Simulation summary

r2SCAN+U+rVV10 run on Br2Cu [#12] finished: volume = 25.0 Å³/atom [observed: volume 25.58 Å³/atom (293 K, diffraction)]
r2SCAN+rVV10 run on AgBr5Na2Sr [#36] finished: volume = 31.4 Å³/atom
r2SCAN run on K3O8Ta2Y [#164] finished: volume = 17.5 Å³/atom
r2SCAN run on Ni8Sn2Zn [#71] finished: volume = 12.8 Å³/atom
r2SCAN+rVV10 run on K2RbS4U [#10] finished: volume = 29.2 Å³/atom
r2SCAN run on Ba5LiNb4O15 [#166] finished: volume = 13.9 Å³/atom [observed: volume 13.86 Å³/atom (298 K, diffraction)]
r2SCAN run on CsCl-type LiPd finished: volume = 13.0 Å³/atom [observed: volume 13.31 Å³/atom (diffraction)]
r2SCAN run on NbRu2Sc [#123] finished: volume = 16.1 Å³/atom
r2SCAN run on Ca3PdGe3 [Cmcm] finished: volume = 22.5 Å³/atom
r2SCAN run on B2CNdNi2 [#139] finished: volume = 11.3 Å³/atom
r2SCAN run on CaLaInSn [Pmmm] finished: volume = 29.5 Å³/atom
r2SCAN+U run on RbLaMnWO6 [P21] finished: volume = 13.3 Å³/atom